{"formula": "tetragonal MoIr4Al5", "sg": "P4/mmm", "xc": "GGA-PBEsol", "bulk modulus [GPa]": 230}
{"formula": "A15 V3Ge", "sg": "Pm-3n", "xc": "DFT-LDA", "density of states within about 0.2 eV of the Fermi level [states/eV per atom]": 1.555}
{"formula": "rhombohedral CsLuTe2", "sg": "R-3m", "xc": "HSE12s", "calculated smallest direct gap [eV]": 2.625}
{"formula": "tetragonal Mn2CoZn", "sg": "P4mm", "case": "under biaxial strain of -0.75% in the (100) plane", "xc": "GGA-PBEsol", "remark": "doubtful; without LO-TO splitting", "highest zone-center phonon [cm-1]": 275}
{"formula": "NbIr3", "sg": "Pm-3m", "case": "+2% uniaxial strain along [111]", "xc": "OFR2", "volume [Å³/atom]": 14.9, "measured": "unstrained NbIr3 (Pm-3m): volume 14.75 Å³/atom (diffraction)"}
{"formula": "RbCsAg3AuAs2", "sg": "Cm", "xc": "GGA-PBEsol", "volume [Å³/atom]": 32.9}
{"formula": "Ba2NF", "sg": "R-3m", "case": "at 2 GPa", "xc": "HSE", "calculated smallest direct gap [eV]": 1.826}
{"formula": "monoclinic Rb2Li2ThO4", "sg": "C2/m", "xc": "SevenNet-l3i5 (machine-learned potential)", "lowest optical phonon at the zone centre (negative if imaginary) [cm⁻¹]": 53.24}
{"formula": "hexagonal SnTe", "sg": "P6_3/mmc", "xc": "HSE", "calculated band gap [eV]": 0.61, "measured": "SnTe (phase not stated): band gap 0.3 eV (8e+20 carriers per cm³, 4.2 K, p-type, tunnelling)"}
{"formula": "tetragonal Ta2MoLi", "sg": "P4/mmm", "xc": "GGA-PBEsol", "elastic constant C13 [GPa]": 85.91, "elastic constant C33 [GPa]": 225.7, "elastic constant C44 [GPa]": 51.10, "Drude plasma energy (mean over directions) [eV]": 5.546, "Drude plasma energy (in the basal plane) [eV]": 5.676, "Drude plasma energy (along c) [eV]": 5.277}
{"formula": "monoclinic InGaAlSb3", "sg": "Cc", "xc": "r²SCAN", "highest zone-centre vibration of the computed cell [cm⁻¹]": 311.4}
{"formula": "orthorhombic Al4NP3", "sg": "Amm2", "case": "external pressure of 12 GPa", "xc": "r²SCAN", "volume [Å³/atom]": 15.9}
{"formula": "tetragonal Nb2TaMo3", "sg": "P4mm", "xc": "HSE", "lowest optical phonon at the zone centre (negative if imaginary) [cm⁻¹]": 71.28}
{"formula": "monoclinic Y6AlGaSe4", "sg": "C2/m", "case": "(001) plane strained biaxially by +1.5%, remaining dimensions unchanged", "xc": "PET-OMAD-S (machine-learned potential)", "remark": "without LO-TO splitting", "highest zone-center phonon [cm-1]": 286}
{"formula": "cubic Mg4SSe3", "sg": "Pm-3m", "xc": "DSH", "calculated smallest direct gap [eV]": 3.086}
{"formula": "trigonal LuAlWO6", "sg": "P312", "xc": "r²SCAN", "remark": "without LO-TO splitting", "highest zone-center phonon [cm-1]": 829}
{"formula": "orthorhombic Au3Cu", "sg": "Pmm2", "xc": "r²SCAN", "resistivity at 300 K [μΩ cm]": 4.9, "measured": "Au3Cu (disordered fcc (A1), Fm-3m): resistivity 2.3 μΩ cm (298 K, phonon part only, residual resistivity subtracted)"}
{"formula": "Cu2InAlS4", "sg": "I-42m", "case": "-4.5% uniaxial strain along [001], other dimensions held", "xc": "DFT-LDA", "calculated smallest direct gap [eV]": 0.504}
{"formula": "Ba2SrZr3O9", "sg": "P3m1", "xc": "rigid-ion Morse (force field)", "remark": "doubtful", "bulk modulus [GPa]": 181}
{"formula": "merenskyite (PdTe2)", "xc": "r2SCAN+rVV10", "lowest optical phonon at the zone centre (negative if imaginary) [cm⁻¹]": 77.05}
{"formula": "tetragonal TiTaN", "sg": "P4/mmm", "xc": "DFT-LDA", "formation energy [eV/atom]": -1.36}
{"formula": "cubic NbIrTiAl", "sg": "F-43m", "xc": "RPA@PBEsol", "remark": "not the ground state; doubtful: it includes the strain energy of another functional's geometry", "formation energy [eV/atom]": -0.44}
{"formula": "CuPd2Sn", "sg": "Fm-3m", "xc": "SCAN", "density of states within about 0.2 eV of the Fermi level [states/eV per atom]": 0.371, "mean Fermi velocity [10⁵ m/s]": 9.538}
{"formula": "tetragonal NiPtAl2", "sg": "P4/mmm", "xc": "HSE", "lowest optical phonon at the zone centre (negative if imaginary) [cm⁻¹]": 94.68}